{"formula": "B4 magnesium selenide", "xc": "hybrid DFT (HSE06)", "computed band gap [eV]": 3.68, "experiment": "MgSe (zinc blende, F-43m): band gap = 4.05 eV (300 K)"}
{"formula": "NbBr2Cl2", "sg": "P-1, no. 2", "xc": "hybrid DFT (HSE06)", "computed band gap [eV]": 1.33}
{"formula": "lutetium copper beryllium sulfide LuCu3BeS4", "sg": "Pc, no. 7", "xc": "hybrid DFT (HSE06)", "computed band gap [eV]": 2.53}
{"formula": "NiCoSe2", "sg": "Pmma", "xc": "DFT (r2SCAN)", "computed band gap [eV]": 0.00}
{"formula": "zinc iron indium oxide Zn3FeInO6", "sg": "R3m, no. 160", "xc": "r2SCAN+U", "computed band gap [eV]": 1.81}
{"formula": "AgAlS2", "sg": "P3m1", "xc": "hybrid DFT (HSE06)", "computed band gap [eV]": 2.89, "experiment": "AgAlS2 (I-42d): band gap = 3.13 eV (single crystal, room-temperature gap)"}
{"formula": "caesium lead chloride (CsPbCl3)", "sg": "Pnma, no. 62", "xc": "hybrid DFT (HSE06)", "computed band gap [eV]": 4.24}
{"formula": "orthorhombic disilver sulfate", "xc": "hybrid DFT (HSE06)", "computed band gap [eV]": 3.01, "experiment": "band gap = 3.86 eV (orthorhombic, powder, 300 K, UV-vis-NIR diffuse reflectance)"}
{"formula": "thallium tetrafluoroaluminate (TlAlF4)", "sg": "I4/mcm, no. 140", "xc": "hybrid DFT (HSE06)", "computed band gap [eV]": 5.42}
{"formula": "sodium silver oxide NaAgO2", "sg": "C2/m, no. 12", "xc": "hybrid DFT (HSE06)", "computed band gap [eV]": 2.25}
{"formula": "KVO2", "sg": "I-42d", "xc": "hybrid DFT (HSE06)", "computed band gap [eV]": 1.87}
{"formula": "Lu3RhPd2Sn3 intermetallic", "sg": "P-62m, no. 189", "xc": "DFT (r2SCAN)", "computed band gap [eV]": 0.00}
{"formula": "cubic magnesium fluorozirconate", "xc": "r2SCAN0", "computed band gap [eV]": 10.57}
{"formula": "HfNiBC", "sg": "Cmcm, no. 63", "xc": "DFT (r2SCAN)", "computed band gap [eV]": 0.00}
{"formula": "K2Sc2GeS5", "sg": "R3m, no. 160", "xc": "hybrid DFT (HSE06)", "computed band gap [eV]": 1.93}
{"formula": "cesium europium aluminum telluride Cs3EuAlTe4", "sg": "P1, no. 1", "xc": "DFT (PBE)", "computed band gap [eV]": 0.39}
{"formula": "Mg3SiSe4I2", "sg": "Pnma, no. 62", "xc": "hybrid DFT (HSE06)", "computed band gap [eV]": 3.20}
{"formula": "barium strontium iron oxide BaSrFe4O8", "sg": "Cmc21, no. 36", "xc": "DFT (r2SCAN)", "computed band gap [eV]": 2.62}
{"formula": "tantalum vanadium rhenium boride TaV2ReB8", "sg": "P6/mmm, no. 191", "xc": "DFT (r2SCAN)", "computed band gap [eV]": 0.00}
{"formula": "Sn2SbSe2I3", "sg": "Cmc21, no. 36", "xc": "hybrid DFT (HSE06)", "computed band gap [eV]": 1.39, "experiment": "Sn2SbSe2I3 (phase not stated): band gap = 1.22 eV"}
{"formula": "Cs2Li4Mo3O12", "sg": "P1", "xc": "DFT (r2SCAN)", "computed band gap [eV]": 4.95}
{"formula": "sodium iron trifluoride (NaFeF3)", "sg": "Cmcm, no. 63", "xc": "hybrid DFT (HSE06)", "computed band gap [eV]": 3.81}
{"formula": "germanium(II) telluride (GeTe)", "sg": "Pnma, no. 62", "xc": "r2SCAN+D4", "computed band gap [eV]": 0.50, "experiment": "GeTe (R3m): optical gap = 0.8 eV (crystalline, approximate absorption edge, probably Burstein-shifted above the true gap)"}
{"formula": "barium magnesium silicide BaMg2Si2", "sg": "I4/mmm, no. 139", "xc": "hybrid DFT (HSE06)", "computed band gap [eV]": 0.00}
{"formula": "MnGaSb2O6", "sg": "P-1, no. 2", "xc": "hybrid DFT (HSE06)", "computed band gap [eV]": 2.83}
{"formula": "neodymium manganese germanide NdMnGe", "sg": "Pnma, no. 62", "xc": "DFT (r2SCAN)", "remark": "4f levels left out", "computed band gap [eV]": 0.00}
{"formula": "ZnGaBS4", "sg": "I-4", "xc": "r2SCANh", "computed band gap [eV]": 3.03}
{"formula": "silver tin bromide Ag2SnBr6", "sg": "P-31m, no. 162", "xc": "hybrid DFT (HSE06)", "computed band gap [eV]": 1.96}
{"formula": "Ba2CrUO6", "sg": "Fm-3m", "xc": "r2SCAN+U", "computed band gap [eV]": 2.45}
{"formula": "lithium beryllium phosphide LiBeP", "sg": "F-43m, no. 216", "xc": "DFT (r2SCAN)", "computed band gap [eV]": 1.50}
{"formula": "NaBiHgF6", "sg": "P3", "xc": "hybrid DFT (HSE06)", "computed band gap [eV]": 4.73}
{"formula": "lead mercury fluoride PbHgF8", "sg": "C2/m, no. 12", "xc": "DFT (r2SCAN)", "computed band gap [eV]": 2.27}